Crystal  Space group  Method  Result  expt.
AlB3SbAs3  Pm  PET-OMat-S (machine-learned potential)  bulk modulus 96 GPa  -
Br3 Cd1 Cl3 Rb1 Y1  P1, #1  PBEsol  average high-frequency dielectric constant 2.986; n_∞ (orientational average) 1.728  -
CdCN2  I-4m2  r2SCAN  average volume per atom 16.7 Å3/atom  CdCN2 (R-3m): volume = 13.10 Å³/atom (diffraction)
Hf2Zr2CN  Cmmm  r2SCAN+SOC  average volume per atom 16.2 Å3/atom  -